Computed values

| Crystal | Symmetry | System | Method | V/N [Å³ per atom] | experiment |
|---|---|---|---|---|---|
| Bi4AsO4I | C2/m | +1.5% [100] uniaxial strain | SevenNet-l3i5 (machine-learned potential) | 21.2 | - |
| CoV2 | Fm-3m | - | MACE-MPA-0 (machine-learned potential) | 14.2 | - |
| Hf3ZrO8 | Pmmm | - | PBEsol | 10.6 | - |
| Al8GaInP10 | Cm | - | PET-MAD-S 1.6 (machine-learned potential) | 21.0 | - |
| galena (lead(II) sulfide) | - | - | LDA | 25.2 | volume = 26.06 Å³/atom (250 K, diffraction) |
| V2FeAuO7 | C2 | - | PET-OMat-S (machine-learned potential) | 13.6 | - |
| alpha-zirconium | P6_3/mmc | - | PBEsol | 22.5 | volume = 23.28 Å³/atom (diffraction) |
| cubic zirconium dihydride | - | - | PBEsol | 9.0 | ZrH2 (I4/mmm): volume = 9.09 Å³/atom (diffraction) |
| Cr2Ta5WN8 | C2/m | spin-unpolarized | PBEsol | 9.9 | - |
| elpasolite cesium silver antimony chloride | - | -2% [001] uniaxial strain | PET-OMAD-S (machine-learned potential) | 29.4 | unstrained Cs2AgSbCl6 (Fm-3m): volume = 30.32 Å³/atom (213 K, diffraction) |
| hcp yttrium | - | biaxial ε_∥ = -1.2%, (0001) plane | r2SCAN | 33.0 | unstrained Y (P63/mmc): volume = 33.01 Å³/atom (diffraction) |
| zinc silicon nitride | R3m | - | optB88-vdW | 10.8 | - |